Computed values

According to HSE06, TlCaSbCl6 (space group P312) has a volume of 34 Å³/atom.
According to SevenNet-0 (machine-learned potential), the barium lutetium tungsten oxide Ba₂LuWO₆ (space group I4/mmm, No. 139) has a volume of 15 Å³/atom.
At the SevenNet-0 (machine-learned potential) level, Ba₅ZnCd₅ intermetallic (space group Amm2, No. 38) (+2% biaxial strain parallel to (001)) shows an energy relative to the unstrained cell of 2.198 meV/atom and a mean in-plane stress, positive in tension of 0.473 GPa.
According to rev-vdW-DF2, the barium lead chloride BaPbCl (space group R3̄m, No. 166) has an elastic constant C44 of 19.95 GPa and a Poisson's ratio (Hill average) of 0.306.
At the r2SCAN level, Bi₂TeO₆ (space group Cmce, No. 64) ((100) in-plane biaxial strain of -3%, no out-of-plane cell relaxation) (remark: doubtful) shows an energy relative to the unstrained cell of 25.25 meV/atom.
At the MACE-MPA-0 (machine-learned potential) level, RuNiAl₂ intermetallic (space group P4/mmm, No. 123) shows a volume of 13 Å³/atom.
At the r2SCAN+rVV10 level, Zr2TiCo3Cu6 (space group Fmmm) shows a density of states within about 0.4 eV of the Fermi level of 0.377 states/eV per atom.
At the PBEsol level, Au2HgGeTe2S2 (space group C2) shows a formation energy of 0.0 eV/atom.
At the HISS level, AuSbTe (space group C2/c, No. 15) shows a calculated band gap of 1.1 eV.
At the evGW@r2SCAN level, Pb₃GeSe₄ (space group I4/mmm, No. 139) (keeping the Pb₃SnSe₄ lattice) shows a calculated band gap of 0.7 eV.
According to r2SCAN, PdCu₃Au intermetallic (space group Cm, No. 8) (at 4 GPa) has a density of states within about 0.2 eV of the Fermi level of 0.302 states/eV per atom.
According to PET-OMat-S (machine-learned potential), the calcium cobalt copper boride CaCo₃CuB (space group P6/mmm, No. 191) ((0001) in-plane biaxial strain of +1.5%, no out-of-plane cell relaxation) has an energy relative to the unstrained cell of 4.061 meV/atom and a mean in-plane stress, positive in tension of 3.289 GPa.
According to GW (G0W0 from r2SCAN), SnTeS₄ (space group P2/m, No. 10) (sheared by +3% between the [100] and [010] axes) has a calculated band gap of 1.4 eV.
According to r2SCAN, the titanium iridium silicide TiIrSi (space group Pnma, No. 62) (uniaxially strained by -1% along [001]) has a lattice constant a of 6.279 Å, a lattice constant b of 3.871 Å, a lattice constant c of 7.136 Å, a density of 10.27 g/cm³, a mean distance to the nearest neighbour of 2.471 Å and a shortest distance from Ti to its first shell of neighbours of 2.676 Å.
According to r2SCAN, MoMnGaC (space group P-3m1) has a volume of 12 Å³/atom.
At the PBEsol level, TaCr4Al3 (space group P4/mmm) shows a lattice constant a of 3.056 Å, a lattice constant c of 11.87 Å, a density of 7.037 g/cm³ and a mean distance to the nearest neighbour of 2.617 Å.
According to r2SCAN, the lanthanum scandium aluminum oxide LaScAl₂O₆ (space group Imm2, No. 44) (+1.6% biaxial strain parallel to (001)) has a hole mass (harmonic mean over directions) of 1.228 m_e, an energy relative to the unstrained cell of 5.913 meV/atom and a mean in-plane stress, positive in tension of 5.932 GPa.
At the PET-OMAD-S (machine-learned potential) level, Mn2B (space group I4/mcm) (-1.5% uniaxial strain along [100]) shows a volume of 8 Å³/atom. Experimentally, unstrained Mn2B (I4/mcm) has a volume of 9.29 Å³/atom (diffraction).
At the HSE06 level, the cesium indium selenide CsInSe₂ (space group C2/c, No. 15) (remark: doubtful: it includes the strain energy of another functional's geometry) shows a formation energy of -1.1 eV/atom.
At the HSE03 level, In₄PbGe₃Te₄ (space group Pm, No. 6) (+1.5% biaxial strain parallel to (001)) shows a calculated band gap of 0.0 eV.
At the HSE06 level, CoPt₃Pd₄ intermetallic (space group C2/m, No. 12) (keeping the CoPt₃Ni₄ lattice) shows a calculated band gap of 0.0 eV.
According to PBEsol, the samarium iridium boride SmIr₃B (space group Pm3̄m, No. 221) (-1.5% biaxial strain parallel to (001)) has a net magnetic moment of 1.0 μB/atom.
At the r2SCAN level, LaPd intermetallic (space group Cmcm, No. 63) shows a formation energy of -0.9 eV/atom. When LaPd (Cmcm) is measured, the formation enthalpy is -150 kJ/mol (298 K, high temperature calorimetry).
According to AM05, the yttrium tin telluride Y₄SnTe₄ (space group C2/m, No. 12) ((100) in-plane biaxial strain of +1.5%, no out-of-plane cell relaxation) has a density of states within about 0.2 eV of the Fermi level of 0.105 states/eV per atom.
At the PBEsol level, Ca4Ir2Rh2AlGa (space group C2) shows a lattice constant a of 9.723 Å, a lattice constant b of 5.677 Å, a lattice constant c of 7.915 Å, a density of 7.053 g/cm³, a mean distance to the nearest neighbour of 2.686 Å and a β of the conventional cell of 114.0 °.
According to PBEsol, MnIr3Al2 (space group P-3m1) has a lattice constant a of 4.233 Å, a lattice constant c of 5.189 Å, a density of 14.14 g/cm³, a mean distance to the nearest neighbour of 2.582 Å, a shortest distance from Mn to its first shell of neighbours of 2.594 Å and a longest distance from Mn to its first shell of neighbours of 2.600 Å.
According to LDA, the barium lead telluride BaPbTe₂ (space group P4/mmm, No. 123) has a mean electron effective mass of 0.14 m_e.
According to r2SCAN, ZrPd5In (space group P4/mmm) has a volume of 17 Å³/atom.
At the HSE06 level, PtCo₂Ni₉ intermetallic (space group P4/mmm, No. 123) (at 4 GPa) (remark: doubtful: the cell isn't fully relaxed) shows a density of states within about 0.4 eV of the Fermi level of 0.437 states/eV per atom, a spin polarisation near the Fermi level of -46.70 % and a largest spin moment on one atom of 2.147 μB.
At the PBEsol level, CuAlS2 (space group R3m) shows a median energy of the optical transitions of 5.551 eV.
According to r2SCAN, FeMo intermetallic (space group P4/nmm, No. 129) (remark: not the ground state) has a net magnetic moment of 1.2 μB/atom.
According to r2SCAN, rutile tin(IV) oxide (-3% biaxial strain parallel to (100)) has a hole mass (harmonic mean over directions) of 1.792 m_e, an energy relative to the unstrained cell of 19.80 meV/atom and a mean in-plane stress, positive in tension of -8.723 GPa.